[GGA-PBE] Cu2SnS3 [Cc]: volume = 21 Å³ per atom; vs measured: volume = 20.06 Å³/atom (293 K, diffraction)
[r²SCAN] manganese(IV) selenite [P21/c]: volume = 14 Å³ per atom
[r²SCAN] Na2CoO3 [Cmc21]: volume = 14 Å³ per atom
[r²SCAN] indium trihydroxide [Cc]: volume = 9 Å³ per atom
[r²SCAN] La2Pt2In [P4/mbm]: volume = 25 Å³ per atom
[r²SCAN] KPtGa2 [R-3m]: volume = 24 Å³ per atom
[r²SCAN] TlCdVO4 [R3]: volume = 20 Å³ per atom
[r2SCAN+U] divanadium pentoxide [Cc]: volume = 13 Å³ per atom; vs measured: V2O5 (Pmmn): volume = 12.80 Å³/atom (292 K, diffraction)
[rev-vdW-DF2] NaGeCl3 [R3c]: volume = 26 Å³ per atom
[r²SCAN] Ca3As4 [Pbam]: volume = 24 Å³ per atom
[r2SCAN+rVV10] LiCa3CCl3 [Pm-3m]: volume = 20 Å³ per atom
[r2SCAN+D3] C4H10O3Se3 [P1]: volume = 12 Å³ per atom
[r2SCAN+U+rVV10] orthorhombic neodymium manganite: volume = 12 Å³ per atom; vs measured: volume = 11.67 Å³/atom (323 K, diffraction)
[r²SCAN] LiCo3B2 [P6/mmm]: volume = 10 Å³ per atom
[r2SCAN+U] Tl5Co2Cl10 [P2]: volume = 31 Å³ per atom
[r2SCAN+rVV10] Rb2PtAl2S5 [Imm2]: volume = 25 Å³ per atom
[rev-vdW-DF2] carbonyl sulphide [R3m]: volume = 21 Å³ per atom
[GGA-PBE] Rb3FeO4 [I-42m]: volume = 22 Å³ per atom
[r²SCAN] Ba2HgCdTe4 [I-42m]: volume = 34 Å³ per atom
[r²SCAN] RbSbSiO5 [Immm]: volume = 15 Å³ per atom
[r²SCAN] Cs2KOsO6 [P4mm]: volume = 20 Å³ per atom
[GGA-PBE] PbAuI7 [C2/c]: volume = 96 Å³ per atom
[r2SCAN+rVV10] Li2WO4·H2O [Pna21]: volume = 12 Å³ per atom
[r2SCAN+rVV10] ThCoAsH2 [P-6m2]: volume = 12 Å³ per atom
[GGA-PBE] Sc3SiC [P4/mbm]: volume = 17 Å³ per atom
[r²SCAN] LiMnP [P4/nmm]: volume = 16 Å³ per atom
[r²SCAN] NaAg2F3 [R-3m]: volume = 14 Å³ per atom
[r2SCAN+rVV10] Bi2ZrS4 [R-3m]: volume = 24 Å³ per atom
[r²SCAN] Th2GeO2 [P-3m1]: volume = 20 Å³ per atom
[r2SCAN+rVV10] Ni4MnS4 [P-42m]: volume = 16 Å³ per atom
[r2SCAN+rVV10] TlGdSe2 [R-3m]: volume = 29 Å³ per atom
[GGA-PBEsol] PtCuBe2 [Fm-3m]: volume = 10 Å³ per atom